Calculated properties

formula  symmetry  system  functional  result  measured
TlSiS3  P-31m  +0.5% biaxial strain in the (0001) plane  HSE06+D3(BJ)  computed direct gap Eg,dir 1.776 eV; strain energy per atom 0.486 meV/atom; mean biaxial stress (tension positive) 0.725 GPa  -
Ga2AlP3  No. 119  under biaxial strain of +3% in the (001) plane  DD-r2SCANH  computed direct gap Eg,dir 2.093 eV  -
SrMg3SnN4  Cm  +1.5% biaxial strain in the (001) plane  HSE06  computed direct gap Eg,dir 2.141 eV; strain energy per atom 3.039 meV/atom; mean biaxial stress (tension positive) 2.213 GPa  -
Mg2Zn3O5  No. 119  -  r2SCAN0  computed direct gap Eg,dir 4.171 eV  Zn0.6Mg0.4O (alloy, wurtzite, P63mc): optical gap 4.35 eV (film, 298 K, approximate, excitonic absorption edge, barrier layers, optical transmittance)
hexagonal perovskite BaNiO3  -  under biaxial strain of +3% in the (0001) plane  r2SCAN50  computed direct gap Eg,dir 6.078 eV  -
CdB2SiO6  R-3  -  revPBE0  computed direct gap Eg,dir 7.061 eV; shear modulus (VRH average) 79.82 GPa; aggregate Young's modulus Y (VRH) 206.3 GPa; elastic stiffness constant C11 405.4 GPa; elastic stiffness constant C12 123.5 GPa; elastic stiffness constant C13 88.64 GPa  -
KTaO3  No. 65  -  r2SCAN  computed direct gap Eg,dir 3.328 eV  KTaO3 (Pm-3m): smallest direct gap 4.35 eV (single crystal, spectroscopic ellipsometry)
LuCuSe2  No. 12  -  SCAN0  computed direct gap Eg,dir 3.000 eV  -
ScAl4N5  I-4m2  -  PBEsol  computed direct gap Eg,dir 2.556 eV  Sc0.20Al0.80N (wurtzite, P63mc): band gap 5.4 eV (film, optical absorption)
BiNbO4  No. 60  lattice fixed to that of BiVO4  RS-DDH+SOC  computed direct gap Eg,dir 3.395 eV  unstrained BiNbO4 (P-1): band gap 3.36 eV (powder, diffuse reflectance)
GaAlAs2  No. 25  lattice fixed to that of GaAlP2  r2SCAN  computed direct gap Eg,dir 1.502 eV  -
CdS  R3m  -  WC  computed direct gap Eg,dir 0.983 eV  CdS (wurtzite, P63mc): band gap 2.5 eV (bulk)
CeSnO4  No. 123  under biaxial strain of -4.5% in the (001) plane  HISS  computed direct gap Eg,dir 3.035 eV; strain energy per atom 86.72 meV/atom; mean biaxial stress (tension positive) -27.86 GPa  -
Sr2NiO3  No. 71  -  r2SCAN  computed direct gap Eg,dir 0.660 eV  -
Au2SnS3  No. 9  -  HISS+SOC  computed direct gap Eg,dir 2.152 eV  -
Al3PSb2  No. 119  under biaxial strain of -1.5% in the (001) plane  B3PW91  computed direct gap Eg,dir 1.876 eV  -